1. Al2 As2 B1 Ga1 Sb2 (0 1 0) surface [No. 8], film thickness 6.0 Å: PBEsol electron work function 5.07 eV
2. As1 In3 P2 [No. 164], C substitutional on P (CP), 1/8 substitution: r2SCAN ΔE_sub 3.49 eV
3. Al1 B5 N6 [No. 8], C substitutional on N (CN) (site 2 of 6), 1/18 substitution: SevenNet-0 (machine-learned potential) (remark: doubtful: it includes the strain energy of another functional's geometry) ΔE_sub 3.79 eV
4. Ba1 O6 Pb1 Sr1 Ti1 [No. 25]: r2SCAN ΔH_f -2.64 eV/atom
5. Ni4 O8 Si1 Ti1 [No. 216]: PBEsol volume per atom 9.7 Å³/atom
6. Fe6 Ge4 Li1 [No. 166]: PBEsol (remark: not the ground state) a 4.944 Å, lattice constant c 19.05 Å, volumetric mass density 7.813 g/cc, mean nearest-neighbour (NN) spacing 2.416 Å, shortest interatomic distance 2.405 Å; vs experiment: a = 5.052, c = 19.675 Å (powder X-ray diffraction); Fe6 Ge4 Li1 (monoclinic, C2/m): density 7.1 g/cm³ (directly measured, not X-ray density)
7. Ge2 Ni1 Pd1 (1 0 0) surface [No. 31], film thickness 5.3 Å: optB86b-vdW electron work function 4.56 eV
8. Sn1 Ta1 Te4 [No. 10], free-standing 2D crystal, 1L: revPBE (remark: doubtful: the k-mesh, or the interpolation on it, may be too coarse) DOS within ~0.2 eV of E_F 0.253 states/eV per atom
9. lithium vanadium oxyfluoride (Li2VO2F), (100)-oriented film, ca. 9 Å thick, in the ordered crystal's own setting, outermost V sites occupied by Ni: LDA electron work function 4.14 eV
10. Ge1 Se2 Sn1 [No. 26]: GLLB-SC calculated electronic band gap 1.21 eV
11. lutetium fluoride (LuF3) [No. 164], (11-20)-oriented surface, film thickness 3.9 Å: HSE06 valence band maximum below the vacuum level 11.65 eV
12. Al2 Cd1 Hg1 In2 O8 [No. 6]: MACE-MPA-0 (machine-learned potential) ΔH_f -1.90 eV/atom